Task: estimate the PBE result for YSc4N5 in Immm ((001)-plane biaxial strain: +1.5%).
Answer: theoretical band gap 0.00 eV

Q: What does PBEsol give for Cd3ZnS4 in Cmmm (at the lattice parameters of Cd3ZnSe4)?
A: The theoretical band gap is 0.23 eV.

Q: What does PBEsol give for LiAgTa2O6 in R3?
A: The unit-cell parameter a is 5.344 Å, the c is 13.85 Å, the D_calc is 8.326 g/cm^3, the average nearest-neighbor distance ⟨dNN⟩ is 1.998 Å, the shortest Ta–neighbor distance in the first coordination shell is 1.937 Å and the maximum first-shell Ta–neighbour separation r_max is 2.053 Å.

Task: estimate the LDA result for InScO3 in P3m1.
Answer: average electronic part of the relative permittivity 5.223

Q: What does PBE give for TiVO4 in P-421m?
A: The total magnetic moment per atom is 0.17 Bohr magnetons per atom.

Task: estimate the PBEsol result for Y2InN3 in Immm (remark: without LO-TO splitting).
Answer: highest phonon wavenumber at q = 0 (without LO–TO splitting) 510 cm-1

Task: estimate the SevenNet-0 (machine-learned potential) result for YVCoAg in Amm2.
Answer: average volume per atom 18.9 Å^3/atom

Task: estimate the PET-OMAD-S (machine-learned potential) result for PdTe2 in Pa-3.
Answer: lowest zone-center optical phonon frequency (negative if imaginary) 51.10 cm-1

Q: What does PBE give for LaScY2O6 in R3?
A: The hole effective mass (harmonic mean over directions) is 1.677 m0, the modulus of rigidity (Hill average) is 55.51 GPa, the Hill-averaged Young's modulus is 146.3 GPa, the C11 is 241.0 GPa and the C12 is 124.3 GPa.

Q: What does PBE give for Mg2TiSiO6 in Cm?
A: The mean distance between the Ti site and its first-shell neighbors is 1.747 Å.

Task: estimate the PBEsol result for CaZn2Si2 in P4/nmm.
Answer: density of electronic states g(E) within roughly 0.2 eV on either side of the Fermi level 0.209 states/eV per atom

Task: estimate the PBEsol result for Au3CuSn4 in Pmma (+2% uniaxial strain parallel to [001]).
Answer: maximum first-shell Cu–neighbour separation r_max 2.728 Å

Q: What does PET-OMat-S (machine-learned potential) give for CrMnPBi in P3m1?
A: The average volume per atom is 17.5 Å^3/atom.

Task: estimate the r²SCAN result for SnO in Fm-3m (remark: doubtful: it includes the strain energy of another functional's geometry).
Answer: ΔE (vs. Cmce phase) 449.3 meV atom⁻¹

Q: What does PBEsol give for monoclinic HfO2 in P21/c?
A: The D_calc is 10.32 g/cm^3, the average nearest-neighbor distance ⟨dNN⟩ is 2.065 Å, the unit-cell parameter a is 5.078 Å, the unit-cell edge length b is 5.157 Å, the c is 5.246 Å and the lattice parameter β (conventional cell) is 99.65 degrees.
When it is measured, the density is 10.3 g/cm³ (monoclinic, powder) and a = 5.117, b = 5.175, c = 5.291 Å (on the paper's own axes).

Q: What does LDA (VWN) give for K3Cl2Br in P-3m1 ((0001)-plane biaxial strain: +1%)?
A: The electron effective mass m* is 0.36 m0.

Q: What does r2SCAN+rVV10 give for a two-dimensional crystal of WTe2 (uniaxially strained in-plane by -0.8%, normal to a shortest lattice vector)?
A: The theoretical band gap is 1.20 eV.

Q: What does r2SCAN+rVV10 give for VSnS3Se in P3m1?
A: The density of electronic states g(E) within roughly 0.2 eV on either side of the Fermi level is 0.445 states/eV per atom, the spin polarization around the Fermi energy is 73.18 % and the maximum local spin moment is 1.363 μB.

Task: estimate the PBE result for Hg2Mn2SeTe3 in P3m1.
Answer: D_calc 6.969 g/cm^3, unit-cell parameter a 3.681 Å, c 19.75 Å and mean distance between the Hg site and its first-shell neighbors 3.716 Å

Task: estimate the MEAM (force field) result for MnFe3Ni4 in I4/mmm (+1% uniaxial strain parallel to [001]).
Answer: ΔE vs. the undeformed cell 0.653 meV atom⁻¹ and uniaxial stress (+ tensile, − compressive) 1.813 GPa

Q: What does r²SCAN give for Ru4CoNiAl6 in Cmmm (remark: doubtful)?
A: The density of electronic states g(E) within roughly 0.4 eV on either side of the Fermi level is 0.420 states/eV per atom and the spin polarization around the Fermi energy is -19.43 %.

Q: What does PET-OMat-S (machine-learned potential) give for Ru7Ni in Im-3m (remark: without LO-TO splitting)?
A: The highest phonon wavenumber at q = 0 (without LO–TO splitting) is 212 cm-1.

Task: estimate the PBE result for K2VSbO6 in Fm-3m (under an applied pressure of 9 GPa).
Answer: unit-cell parameter a 7.730 Å, D_calc 4.988 g/cm^3 and average nearest-neighbor distance ⟨dNN⟩ 2.061 Å

Q: What does rev-vdW-DF2 give for Hf2ZrTiO8 in C222 (+4.5% biaxial strain in the (001) plane) (remark: doubtful)?
A: The electron effective mass m* is 1.01 m0.